Simulation summary

With rSCAN, we obtain for Ba2Te3(110) in I4_1md (d_slab = 7.0 Å) (remark: doubtful: it includes the strain energy of another functional's geometry) a surface energy γ of 0.37 J m⁻².

With GGA-PBEsol, we obtain for the point defect V(Ni)[0] (next to 2 Bi, 3 In, 5 Ni and 1 Sb) in Ni6In2BiSb in P2 (30-atom supercell) a mean outward relaxation of the nearest neighbours around the defect of 0.011 Å and a greatest distance moved by any host atom of 0.151 Å.

With GGA-PBE, we obtain for In2GaAl2P5 in Cm (remark: without LO-TO splitting) an ω_max(Γ) of 416 cm-1.

With GGA-PBE, we obtain for the point defect V(Pb)[0] (site 3 of 4) in Pb4SSeTe2 in Pmm2 (32-atom simulation cell, with respect to the elemental phases) (remark: doubtful: it includes the strain energy of another functional's geometry) a formation energy E_f of 2.07 eV.

With PBE+D3(BJ), we obtain for AlBNP(010) in Cm (d_slab = 7.7 Å) an ionisation energy of 4.48 eV.

With GGA-PBE, we obtain for Sr2HfZrO6(001) in P2_1/c (d_slab = 8.8 Å) a surface energy γ of 1.17 J m⁻².

Calculations on the point defect V(Ta)[0] in TaWSi4 in C2/m (36-atom supercell) with GGA-PBEsol yield a density of states within about 0.4 eV of the Fermi energy of 0.286 states/eV per atom.

Calculations on the point defect Sb(Se) in a sheet of GePtS2Se2 (sublattice concentration 1/12) with r²SCAN yield a maximum site-projected spin moment of 0.126 μB.

With HSE, we obtain for an ultrathin sheet of BiSbSe3 in R3m (1 layer thick) a calculated band gap of 1.21 eV.

With DFT-LDA, we obtain for the point defect C(P) in Al3PAs2 in Imm2 (sublattice concentration 1/5) a substitution energy of 2.33 eV.

With PET-MAD-S 1.6 (machine-learned potential), we obtain for W3MoSi8 in Cmmm an isotropic shear modulus μ (Hill approximation) of 175.1 GPa and a Young's modulus (Voigt–Reuss–Hill average) of 406.7 GPa.

Calculations on an ultrathin sheet of SnSTe in P3m1 (2-layer-thick film) with PBE+D3(BJ) yield a work function φ of 5.44 eV.

Calculations on B2 cobalt aluminide(110) in Pm-3m (d_slab = 14.1 Å) with EAM (force field) yield a surface energy γ of 1.28 J m⁻².

With r²SCAN, we obtain for YNbSe4 in P2/m a density of states within about 0.4 eV of the Fermi energy of 0.189 states/eV per atom.

Calculations on the point defect Ge(As) in Cu3AsSe4 in I-42m (sublattice concentration 1/4) with GGA-PBE yield a substitution energy of -0.87 eV.

With HSE, we obtain for a sheet of MgCl2 a calculated band gap of 7.52 eV.

With GGA-PBE, we obtain for the (100) surface of ZrTiSi2 in Pmn21 (5.6 Å film) a work function φ of 3.87 eV.

Calculations on KHgAs(11-20) in P6_3/mmc (d_slab = 6.8 Å) with PBE+D3 (remark: doubtful: it includes the strain energy of another functional's geometry) yield a surface energy γ of 0.50 J m⁻².

Calculations on ε-iron monosilicide(001) (d_slab = 20.0 Å) with AM05 (remark: doubtful: it includes the strain energy of another functional's geometry) yield a surface energy γ of 2.92 J m⁻².

Calculations on InGaBi2(001) in P4_2/nmc (d_slab = 4.9 Å) with rSCAN yield a work function φ of 4.81 eV.

With r²SCAN+D3(BJ)-ATM, we obtain for the point defect Zr(Ti)[0] (site 1 of 3) in ZrTi5N6 in C2/m (24-atom supercell) a density of states within about 0.4 eV of the Fermi energy of 0.391 states/eV per atom.

Calculations on an ultrathin sheet of MoSeTe in P3m1 (1 layer thick) with DFT-LDA (remark: doubtful: it includes the strain energy of another functional's geometry) yield a formation enthalpy of -0.43 eV per atom.

When the (10-10) surface of ZnO (P63mc) is measured, the ionisation energy is 8 eV ((10-10) face). Calculations on wurtzite zinc oxide(10-10) in P6_3mc (d_slab = 8.4 Å) with PBE+rVV10L yield an ionisation energy of 5.80 eV.

Calculations on the point defect Ge(Al) in Ga2AlP2As in P3m1 (sublattice concentration 1/4) with PBEsol+D3(BJ) yield a substitution energy of 1.53 eV.

With r²SCAN, we obtain for the point defect Bi(Pb) in rocksalt lead selenide in Fm-3m (sublattice concentration 1/16) (remark: doubtful) a substitution energy of 1.24 eV.

Calculations on the point defect Sn(Si) (next to 4 Al, 1 Si and 5 W) in W2AlSi3 in P4mm (sublattice concentration 1/12) with LAK (remark: doubtful: it includes the strain energy of another functional's geometry) yield a substitution energy of 1.96 eV.

Experiment gives Al (Fm-3m) a work function of 4.08 eV (approximate, electrode metal). With GGA-PBEsol, we obtain for dhcp aluminum(0001) (d_slab = 16.6 Å) a work function φ of 4.18 eV.

Calculations on Si3C2Ge(100) in Imm2 (d_slab = 8.0 Å) with GGA-PBE yield an ionisation energy of 5.08 eV.

With HSE06@PBE, we obtain for Li2HCl(10-10) in R-3m (d_slab = 5.8 Å) an electron affinity χ of 1.37 eV.

In the lab, ZrCl4 (P2/c) shows a volume of 27.82 Å³/atom (diffraction). With PET-OMat-S+D3(BJ) (machine-learned potential), we obtain for ZrCl4 in P2/c a volume per atom of 27.7 Å³ per atom.

Calculations on the point defect In(Mn)[0] in LiMn2InTe4 in I-42m (32-atom supercell) with optB88-vdW (remark: doubtful: the moment doesn't fit the electron count, so bands are partly filled on this k-mesh) yield a total magnetic moment per cell of 4.251 μB and a maximum site-projected spin moment of 4.404 μB.

Calculations on a neutral O vacancy (site 3 of 3) in In2O3 in R3m (35-atom cell, O-rich) with GGA-PBEsol yield a formation energy E_f of 3.15 eV.